Simulation summary

r2SCAN gives CoNiSi (P63/mmc) an atomic volume of 11 Å3/atom.

r2SCAN+U predicts that tetragonal potassium trifluorochromate(II) has a calculated E_g (direct) of 1.98 eV.

r2SCAN+U, with Eu²⁺ and U = 5 eV gives Eu2PO3N (P-1) a lowest-lying empty 4f level position calculated with r2SCAN + Hubbard U of 11.4 eV and a position of the highest occupied 4f level (r2SCAN+U) of 1.0 eV.

r2SCAN+rVV10 gives NaCu2VSe4 (P2) (no spin) a D_calc of 4.48 g/cm³ and an atomisation energy per atom of 3.83 eV/atom.

r2SCAN gives NaGaGe (P6_3/mmc) an atomic volume of 23 Å3/atom.

r2SCAN gives protactinium diphosphide (PaP2) (C2/m) a rigidity modulus of 34 GPa and an E of 93 GPa.

r2SCAN+rVV10 gives Ca3La2Sb4 (P-3m1) an E_f of -1.2 eV/atom.

r2SCAN+U gives Cs4NiO2Br3 (C2/m) an atomic volume of 40 Å3/atom.

PBE predicts that CeRh2Al5 (Immm) has a largest atom-resolved magnetic moment of 0.66 μ_B, a μ_0M of 0.06 T, an abs((N_↑ − N_↓)/(N_↑ + N_↓)) at E_F of 41 % and an energy change from FM to the most stable non-FM ordering of 1 meV per magnetic atom.

r2SCAN predicts that Y2GeS4 (Fd-3m) has a magnetization M of 0.0 Bohr magnetons per atom.

r2SCANh predicts that KAc3SnS7 (P6_3) has a calculated E_g (direct) of 3.39 eV, a calculated band gap in the presence of spin-orbit coupling of 3.22 eV, a D_calc of 5.55 g/cm³ and a formation energy with respect to competing phases of 53 meV atom⁻¹.

PBE predicts that scheelite-type sodium technetate(VII) (I4_1/a) has an E_f of -1.7 eV/atom.

r2SCAN+U predicts that AgNiCl4 (P2/m) has a D_calc of 3.73 g/cm³ and a formation energy with respect to competing phases of 36 meV atom⁻¹.

r2SCAN+U predicts that ferrous phosphite (FeHPO3) (Cmc2_1) has a magnetization M of 0.0 Bohr magnetons per atom.

r2SCAN predicts that ZrAuAl (P-6m2) has an E_f of -0.7 eV/atom.

vdW-DF-cx gives bismuth(I) bromide (BiBr) (C2/m) an atomic volume of 34 Å3/atom.

r2SCAN gives KTlI2 (P-6m2) an E_f of -1.2 eV/atom.

r2SCAN predicts that titanite-type CaSi2O5 (C2/c) has an atomic volume of 10 Å3/atom. Experiment gives it a volume of 10.00 Å³/atom (diffraction).

r2SCAN predicts that lithium tetrafluoroberyllate (Li2BeF4) (P6_3) has a D_calc of 1.69 g/cm³, a formation energy with respect to competing phases of 69 meV atom⁻¹ and an atomisation energy per atom of 4.76 eV/atom.

r2SCAN predicts that LaVO2N (Pna21) has a largest atom-resolved magnetic moment of 0.71 μ_B, a μ_0M of 0.00 T and an energy change from FM to the most stable non-FM ordering of -31.4 meV per magnetic atom.

r2SCAN+rVV10 predicts that CsGaTi2O6 (Immm) has a D_calc of 4.57 g/cm³, a formation energy with respect to competing phases of 20 meV atom⁻¹ and an atomisation energy per atom of 5.96 eV/atom.

HSE06 gives anticotunnite lithium sulphide a calculated band gap of 4.9 eV.

r2SCAN+rVV10 gives Li4CaEuPb2 (R-3m) (remark: the magnetic order is undecided) a magnetization M of 0.0 Bohr magnetons per atom.

PBE predicts that La3B2N4 (Immm) has a magnetization M of 0.0 Bohr magnetons per atom.